Calculations on a substitutional cadmium impurity at the zinc site (Cd_Zn) in rhombohedral ZnReF6 (space group R-3, No. 148) (sublattice concentration 1/4) with DFT (r2SCAN) yield a lattice constant a of 5.101 Å, a lattice constant c of 14.18 Å, a mean distance from the doped site to its 6 nearest neighbours of 2.198 Å and a change in volume per atom of 2.724 %.
Calculations on orthorhombic CsAlCl4 (space group Pnma, No. 62) with hybrid DFT (HSE06) yield a lattice constant a of 11.92 Å, a lattice constant b of 7.253 Å and a lattice constant c of 9.633 Å. Experiment gives it a = 11.641, b = 7.116, c = 9.373 Å (diffraction, on the paper's own axes).
Calculations on orthorhombic Hg3SSe2 (space group Cmc21, No. 36) with DFT (r2SCAN) yield a lattice constant a of 12.94 Å, a lattice constant b of 7.462 Å, a lattice constant c of 7.049 Å, a density of 7.728 g/cm³, a mean distance to the nearest neighbour of 2.603 Å and a shortest distance between two atoms of 2.569 Å.
With DFT (r2SCAN), we obtain for Ag substituting for Al in MoSi2-type Au2Al (space group I4/mmm) (1 in 9) a lattice constant a of 3.318 Å, a lattice constant c of 9.012 Å, a mean distance from the doped site to its 14 nearest neighbours of 2.975 Å and a change in volume per atom of 0.982 %.
Calculations on rhombohedral Ag2PtF6 (space group R-3, No. 148) with DFT (r2SCAN) yield a lattice constant a of 6.078 Å and a lattice constant c of 11.87 Å.
Calculations on tetragonal Cr4AgZnSe8 (space group I-4m2, No. 119) with DFT (r2SCAN) yield a lattice constant a of 7.500 Å and a lattice constant c of 10.61 Å.
Calculations on orthorhombic Y2Ni3TiGe4 (space group C222, No. 21) with DFT (r2SCAN) yield a lattice constant a of 5.675 Å, a lattice constant b of 5.680 Å and a lattice constant c of 10.31 Å.
Calculations on Ti substituting for V (site 2 of 2) in YInV2O8 (space group I-4m2) (1 in 8) with DFT (r2SCAN) yield a lattice constant a of 7.004 Å, a lattice constant c of 6.305 Å, a mean distance from the doped site to its 4 nearest neighbours of 1.803 Å and a change in volume per atom of 0.947 %.
Calculations on Pd substituting for Ti in β-Ti3Au (space group Pm-3n) (1 in 24) with DFT (r2SCAN) yield a lattice constant a of 5.079 Å, a mean distance from the doped site to its 14 nearest neighbours of 2.949 Å and a change in volume per atom of -0.328 %.
With DFT (PBEsol), we obtain for monoclinic LuCo3 (space group C2/m, No. 12) a lattice constant a of 8.384 Å, a lattice constant b of 4.840 Å and a lattice constant c of 8.394 Å.
With DFT (r2SCAN), we obtain for a substitutional barium impurity at the zirconium site (Ba_Zr) (8-fold site) in Mn5Si3-type Zr5Si3 (space group P63/mcm, No. 193) (sublattice concentration 1/20) a lattice constant a of 8.043 Å, a lattice constant c of 5.671 Å, a mean distance from the doped site to its 8 nearest neighbours of 2.981 Å and a change in volume per atom of 2.953 %.
With DFT (r2SCAN), we obtain for Al substituting for As in Sn2AsTe (space group R3m) (1 in 7) a lattice constant a of 4.149 Å, a lattice constant c of 22.92 Å, a mean distance from the doped site to its 6 nearest neighbours of 2.916 Å and a change in volume per atom of -2.016 %.
With r2SCAN+rVV10, we obtain for a substitutional tungsten impurity at the antimony site (W_Sb) (5-fold site) in orthorhombic Sb2S3 (sublattice concentration 1/16) a lattice constant a of 11.44 Å, a lattice constant b of 3.818 Å, a lattice constant c of 11.20 Å, a mean distance from the doped site to its 5 nearest neighbours of 2.449 Å and a change in volume per atom of -0.862 %.
With DFT (r2SCAN), we obtain for a substitutional nickel impurity at the gold site (Ni_Au) in tetragonal TiAu2 (space group I4/mmm, No. 139) (sublattice concentration 1/18) a lattice constant a of 3.418 Å, a lattice constant c of 8.530 Å, a mean distance from the doped site to its 10 nearest neighbours of 2.749 Å and a change in volume per atom of -1.548 %.
Calculations on B substituting for Ge in BaSrGeS4 (space group P21/m) (25% B) with DFT (r2SCAN) yield a lattice constant a of 6.760 Å, a lattice constant b of 6.583 Å, a lattice constant c of 8.605 Å, a mean distance from the doped site to its 4 nearest neighbours of 1.958 Å and a change in volume per atom of -3.168 %.
With DFT (r2SCAN), we obtain for a substitutional gold impurity at the palladium site (Au_Pd) (6-fold site) in orthorhombic MgPd3O6 (space group Cmmm, No. 65) (sublattice concentration 1/12) a lattice constant a of 7.066 Å, a lattice constant b of 9.896 Å, a lattice constant c of 3.170 Å, a mean distance from the doped site to its 6 nearest neighbours of 2.088 Å and a change in volume per atom of 1.131 %.